SevenNet-0 (machine-learned potential) predicts that Mn3 W1 [Fm-3m] has a volume per atom of 12.4 Å^3/atom.

PBEsol predicts that Bi1 O3 Rb1 [Pm-3m] has a volume per atom of 15.5 Å^3/atom.

PBEsol gives ordered PtGe0.5Si0.5 [Pmn21] a volume per atom of 15.6 Å^3/atom.

PBE gives Si2C [C2221] a volume per atom of 12.5 Å^3/atom.

PET-OMat-S (machine-learned potential) gives C1 Ge7 [P-43m] a volume per atom of 20.5 Å^3/atom.

PBEsol gives Ga1 Mn1 [P213] a volume per atom of 13.1 Å^3/atom.

r²SCAN gives TiSnSe [P3m1] a volume per atom of 21.8 Å^3/atom.

PBEsol gives La1 Pd2 Sb2 [P4/nmm] a volume per atom of 22.3 Å^3/atom.

PET-OMAD-S+D3(BJ) (machine-learned potential) predicts that alpha-quartz GeO2 has a volume per atom of 13.1 Å^3/atom. When it is measured, the volume is 13.54 Å³/atom (298 K, diffraction).

PBE predicts that C1 Nb1 Ta1 [P3m1] has a volume per atom of 14.0 Å^3/atom.

PBEsol predicts that Cu2 O2 Sr1 [I41/amd] has a volume per atom of 14.4 Å^3/atom.

PET-OMat-S (machine-learned potential) gives Al6 Ga3 In2 P12 Sc1 [P1] a volume per atom of 22.2 Å^3/atom.

PBEsol gives ordered In0.5Ga0.25Al0.25As0.75P0.25 [Cm] a volume per atom of 24.6 Å^3/atom.

MACE-MPA-0 (machine-learned potential) predicts that C1 Hf2 N1 [Pmmn] has a volume per atom of 12.0 Å^3/atom.

PBEsol predicts that Mo1 Pt2 [Immm] has a volume per atom of 14.9 Å^3/atom. As measured, it has a volume of 15.06 Å³/atom (diffraction).

rev-vdW-DF2 gives rock salt LuS [Fm-3m] a volume per atom of 19.0 Å^3/atom. When it is measured, the volume is 19.21 Å³/atom (diffraction).

PET-OMat-S (machine-learned potential) gives IrCoSi2 [P21] a volume per atom of 12.3 Å^3/atom.

PBE predicts that As5 Ga1 In5 P1 [Cm] has a volume per atom of 28.1 Å^3/atom.

PET-OMAD-S (machine-learned potential) predicts that D019 Zr3Al has a volume per atom of 20.4 Å^3/atom. When Zr3Al (Pm-3m) is measured, the volume is 21.18 Å³/atom (diffraction).

PBEsol predicts that C1 Sn1 Te1 Zn1 [R3m] has a volume per atom of 21.1 Å^3/atom.

r2SCAN+D3(BJ) gives ordered Na0.75Li1.25Se [P-43m] a volume per atom of 20.6 Å^3/atom.

MACE-MPA-0 (machine-learned potential) predicts that ordered HfSi0.5Ge0.5O4 [Cmmm] has a volume per atom of 10.7 Å^3/atom.

PBEsol gives GaAlSe3 [R3c] a volume per atom of 20.8 Å^3/atom.

SevenNet-l3i5 (machine-learned potential) gives Al5 In1 N6 [C2/m] a volume per atom of 9.2 Å^3/atom.

MACE-MPA-0 (machine-learned potential) gives zinc blende ZnSe [F-43m] a volume per atom of 23.7 Å^3/atom. Experimentally, ZnSe (F-43m) has a volume of 22.55 Å³/atom (diffraction).

SevenNet-l3i5 (machine-learned potential) predicts that O3-LiCoO2 has a volume per atom of 7.6 Å^3/atom. Measurements on it find a volume of 8.06 Å³/atom (diffraction).

MACE-MPA-0 (machine-learned potential) predicts that As1 In3 P1 Sb1 [Imm2] has a volume per atom of 30.6 Å^3/atom.

PET-MAD-S 1.6 (machine-learned potential) gives NiAs-type AuSn a volume per atom of 23.0 Å^3/atom. In the lab, it shows a volume of 22.35 Å³/atom (diffraction).

PBEsol gives Pd1 Si2 Ti1 [Pmc21] a volume per atom of 14.5 Å^3/atom.

PBEsol predicts that Cs2 F6 Hg1 Mn1 [Fm-3m] has a volume per atom of 20.3 Å^3/atom.

PBE gives tetragonal BaFe2As2 (remark: doubtful) a volume per atom of 19.8 Å^3/atom. As measured, it has a volume of 20.43 Å³/atom (293 K, diffraction).

MACE-MPA-0 (machine-learned potential) gives ordered Cs0.5Rb0.5H2PO4 [Pm] a volume per atom of 14.8 Å^3/atom.